Simulation summary

Formula  Space group  System  lab value  Method  Computed minimum direct band gap [eV]
AlPb2TaO6  Pmm2  -  -  r²SCAN  1.943
KLaTi$_{2}$O$_{6}$  Amm2, no. 38  -0.5% (001) biaxial strain  -  HSE  3.575
wurtzite AlAs  P6$_{3}$mc, no. 186  at the lattice parameters of GaAs  unstrained AlAs (F-43m): smallest direct gap = 3.01 eV (300 K)  GW (G0W0 from PBEsol)  2.607
Pb$_{2}$SSe  -  isolated sheet  -  GLLB-SC  2.384
zinc-blende ZnTe  -  uniaxial strain ∥ [001]: +1.6%, transverse dimensions constant  unstrained ZnTe (cubic, F-43m): band gap = 2.26 eV (300 K)  PBE0  2.390
delafossite CuRhO$_{2}$  R-3m, no. 166  shear strain of +2.25% between the [0001] and [1-100] directions  -  GGA-PBE  1.052
wurtzite ZnS  -  -  band gap = 3.91 eV (2H, 2 K, gap at Gamma)  GGA-PBEsol  2.150
CdS  F-43m, no. 216  at the lattice parameters of CdSe  unstrained CdS (sphalerite, F-43m): band gap = 2.4 eV  GGA-PBEsol  0.708
Ge$_{2}$SeTe  R-3m, no. 166  under an applied pressure of 1.5 GPa  -  B3LYP  1.033
Zn$_{2}$SeTe  R3m, no. 160  -1.2% (0001) biaxial strain  unstrained ZnSe0.5Te0.5 (alloy, F-43m): band gap = 2.12 eV  AM05  0.647
SnGeSi14  P-42m  +0.8% biaxial strain in the (001) plane  -  GGA-PBE  0.315
Li$_{2}$BaSrBr$_{6}$  P4/mmm, no. 123  -  -  PBE+D3  3.512
PbTe  Fm-3m, no. 225  under an applied pressure of 4 GPa  PbTe (rocksalt, Fm-3m) at ambient pressure: smallest direct gap = 0.32 eV (300 K, direct)  HSE  0.604
NaCu$_{3}$OS  R3m, no. 160  -  -  HSE  3.283
beta-Si$_{3}$N$_{4}$  -  +2.25% (11-20) biaxial strain  unstrained Si3N4 (Fd-3m): band gap = 4.85 eV (powder, soft X-ray emission and absorption)  PBE0@PBE  6.402
cubic WO$_{3}$  -  +2% biaxial strain parallel to (001), zero out-of-plane strain  unstrained WO3 (P21/c): smallest direct gap = 3.5 eV (direct optical gap, photoelectrochemical)  GW (G0W0 from PBE)  1.747